Computed values

* PtCu in P4mm: DFT (PBE) computed band gap 0.0 eV
* tetragonal MgCaSe₂ in No. 123: GW (G0W0@PBEsol) computed band gap 2.2 eV
* rhombohedral GaInS₃ in No. 155: GW (G0W0@PBE) computed band gap 0.7 eV [experimental value: GaInS3 (P61): band gap 2.73 eV (imaging spectroscopic ellipsometry)]
* tetragonal CuBiSeO(100) in No. 129, 4.0 Å slab: DFT (PBEsol) computed band gap 0.4 eV [experimental value: bulk CuBiSeO (ZrSiCuAs type, P4/nmm): band gap 0.82 eV]
* monoclinic TeSe(100) in No. 5, 22.0 Å slab: DFT (PBEsol) computed band gap 0.6 eV [experimental value: bulk Se0.5Te0.5 (alloy, P3121): optical gap 0.75 eV (approximate, nominal composition, optical absorption)]
* CsCl-type KCl: HSE06@PBE computed band gap 6.1 eV [experimental value: KCl (Fm-3m): optical gap 7.8 eV (lowest absorption peak)]
* monoclinic ordered Bi₂Se₀.₅S₂.₅ in No. 6, freestanding sheet, 2-layer: HSE06@PBE computed band gap 1.1 eV
* rhombohedral Li₅NCl₂(11-20) in No. 166, 3.6 Å slab: hybrid DFT (HSE06) computed band gap 2.1 eV
* layered alpha-AlLiO₂(11-20), 4.2 Å slab: HSE06@PBE computed band gap 4.1 eV
* CuNiRh4S8 in F-43m: DFT (r2SCAN) computed band gap 0.0 eV
* beta-Si3N4 in P63/m, (0001) surface, 5.9 Å film: hybrid DFT (HSE06) computed band gap 3.5 eV [experimental value: bulk Si3N4 (amorphous): band gap 5.0 eV (stoichiometric)]
* Rb2LiAu3 in P-3m1: r2SCAN+SOC computed band gap 0.3 eV